DFT results

beta-Ta<sub>2</sub>H (C222)
functional: r2SCAN+rVV10//rev-vdW-DF2
remark: not checked against measurements
ΔE<sub>f</sub>: -0.20 eV/atom
experiment: Ta2H (phase not stated): formation enthalpy -32.6 kJ/mol (single crystal, 298 K)

tetragonal titanium nitride (Ti<sub>2</sub>N) (P4<sub>2</sub>/mnm)
functional: RPBE on rescaled r2SCAN geometries
ΔE<sub>f</sub>: -1.18 eV/atom
experiment: formation enthalpy -397.4 kJ/mol (handbook value quoted as experimental)

orthorhombic CoP
functional: r2SCAN+rVV10//rev-vdW-DF2
remark: not checked against measurements
ΔE<sub>f</sub> (from solid Co and black phosphorus): -0.54 eV/atom

beta-ZrI<sub>2</sub>
functional: r2SCAN+rVV10//rev-vdW-DF2
remark: not checked against measurements
ΔE<sub>f</sub> (from solid Zr and I₂ gas): -1.32 eV/atom